Calculated properties

Crystal & Symmetry & System & Functional & Remark & Theoretical band gap [eV] & measured \\
\hline
monoclinic HfO₂ & P2₁/c & +3% biaxial strain in the (100) plane, other dimensions held & revTPSS & - & 4.07 & unstrained HfO2 (monoclinic, P21/c): band gap = 5.7 eV \\
trigonal ordered W₀.₅Mo₀.₅Se₂ & P3̄m1 & at 3 GPa & LDA & - & 0.65 & W0.5Mo0.5Se2 (monolayer, P63/mmc): optical gap = 1.65 eV (monolayer, 12 K, photoluminescence) \\
orthorhombic AgGaOS & Pmm2 & -2.4% biaxial strain in the (010) plane & PBEsol & - & 0.00 & - \\
monoclinic ordered Ga₀.₇₅Al₀.₂₅As & Cm & -4.5% biaxial strain in the (010) plane & PW91 & - & 0.37 & Ga0.75Al0.25As (alloy, F-43m): band gap = 1.81 eV (film, 300 K, direct, reflectivity) \\
orthorhombic ordered W₀.₂₅Mo₀.₇₅Te₂ & Pmm2 & +1% biaxial strain in the (010) plane & PBE0@PBE & - & 1.77 & - \\
GeSb2S4 & R3m & - & PBEsol0 & - & 0.84 & - \\
trigonal CoZnO₂ & P3m1 & +0.75% biaxial strain in the (0001) plane & PBE & not the ground state & 0.00 & - \\
orthorhombic ordered LiCl₀.₈Br₀.₂ & Immm & - & PBE & - & 5.68 & - \\